crystal	symmetry	functional	remark	magnetization M [μB/atom]	experiment
hexagonal Ag1 C2 Rb1	P-6m2	DFT (r2SCAN)	-	0.00	-
hexagonal B1 Na1 O4 Si1	P63	DFT (r2SCAN)	-	0.00	-
trigonal As2 Mn3	P-3m1	DFT (r2SCAN)	-	0.00	As2 Mn3 (C2/m): net moment 0.198 μB/atom (in a field of 10 kOe, at a low temperature, by magnetometry, on a powder)
tetragonal Nb1 O4 Y1	I41/amd	DFT (r2SCAN)	-	0.00	-
triclinic Cl4 Mo1 O1	P-1	r2SCAN+rVV10	-	0.00	-
KFe2O4	R-3	DFT (r2SCAN)	-	0.13	-
tetragonal Mn1 O4 Pb1 Sr1	P4/mbm	r2SCAN+rVV10	-	0.00	-
cubic perovskite SrTaO3	Pm-3m	DFT (PBEsol)	-	0.00	-
orthorhombic Bi3 Ir2 Rh1 Ti3	Imm2	r2SCAN+rVV10	-	0.00	-
rhombohedral As3 Mn3 Na1 Zn1	R-3m	DFT (r2SCAN)	the magnetic order is undecided	0.01	-
rhombohedral Al1 Bi1 F6	R-3	DFT (r2SCAN)	-	0.00	-
monoclinic Ag4 Li2 O3	C2/m	DFT (PBEsol)	-	0.00	-
tetragonal Bi3 Cl1 O2 S2	I4mm	r2SCAN+rVV10	-	0.00	-
orthorhombic O3 Re1	Pnna	DFT (PBE)	-	0.00	-
LiMgMn2Te4	I-4	r2SCANh	-	1.12	-
KLi2MnF6	P-3	r2SCAN+U	the magnetic order is undecided	0.40	-
monoclinic Hf1 O6 Sr2 Zr1	P21/c	hybrid DFT (HSE06)	-	0.00	-
S2O3F2	P1	r2SCAN+D4	-	0.00	-
KCrF4	P4/mbm	r2SCAN+U	-	0.00	-
K2SnSe2	Pnma	DFT (r2SCAN)	-	0.00	-
rhombohedral Ba1 Cu1 Li3 Se3	R3m	r2SCAN+rVV10	-	0.00	-
tetragonal Mg7 Ni2 O10	P4/mmm	DFT (r2SCAN)	-	0.00	-
tetragonal Cu1 Ge4 Ir1	I4/mcm	DFT (r2SCAN)	-	0.00	-
monoclinic Mo7 O43 P12	Cm	DFT (r2SCAN)	the magnetic order is undecided	0.07	-